First-principles data

Cr₃Ru in P4/mmm, No. 123, (110) surface plane, 4.0 Å film
functional: DFT (PBEsol)
remark: doubtful
magnetic moment per atom: 0.27 μ_B/atom

Cl₆MnRbV in P312, No. 149
functional: DFT-LDA
magnetic moment per atom: 0.78 μ_B/atom

F₃Gd in Pnma, No. 62
functional: HSEsol
magnetic moment per atom: 1.75 μ_B/atom
experiment: saturation moment per atom 1.75 μB (powder, 2 K, VSM magnetometry)

Nb₂S₈VW in Pmm2, No. 25
functional: r²SCAN+D3(BJ)
remark: doubtful
magnetic moment per atom: 0.20 μ_B/atom

CoFeNi in Pnma, No. 62, (001) surface plane, 3.7 Å film
functional: HSE06 hybrid DFT
magnetic moment per atom: 2.05 μ_B/atom

Zr2VSe6 in R-3
functional: BEEF-vdW
magnetic moment per atom: 0.13 μ_B/atom

TiTaMnIr in F-43m
functional: DFT (PBEsol)
remark: doubtful
magnetic moment per atom: 0.00 μ_B/atom

Co₂NiPt₆ in Fmmm, No. 69, (010) surface plane, 16.8 Å film
functional: BEEF-vdW
magnetic moment per atom: 0.79 μ_B/atom